How well do first-principles methods describe hexagonal LaCl3 (P63/m)?

Electronic dielectric constant. Calculations give 3.952 with DFT (LDA), 3.47 with hybrid DFT (HSE06), 3.53 with r2SCAN+rVV10 shifted to the HSE06 gap, 3.6 with r2SCAN and r2SCAN+rVV10, 3.737 with DFT (PBE), 3.921 with DFT (PBEsol), 3.55 with DFT (r2SCAN) and 3.583 with r2SCAN+D3(BJ)-ATM. Measurements give 3.71 (hexagonal, single crystal, along c, IR reststrahlen reflection fit).

Lattice constant c. Calculations give 4.373 Å with DFT (r2SCAN), 4.312 Å with DFT (PBEsol) and 4.373 Å with DFT (PBE). Measurements give 4.364 Å (hexagonal), 4.36 Å (hexagonal), 4.375 Å and 4.38 Å (Y(OH)3 type).

Highest zone-center phonon (calculated without LO-TO splitting). Calculations give 251.6 cm⁻¹ with DFT (PBEsol), 240.4 cm⁻¹ with DFT (PBE), 210.9 cm⁻¹ with PET-OMAD-S (machine-learned potential), 247.4 cm⁻¹ with PET-MAD-S 1.6 (machine-learned potential), 258 cm⁻¹ with r2SCAN+rVV10 and 260.7 cm⁻¹ with revPBE+D3. In the lab it is 217 cm⁻¹ (Raman scattering).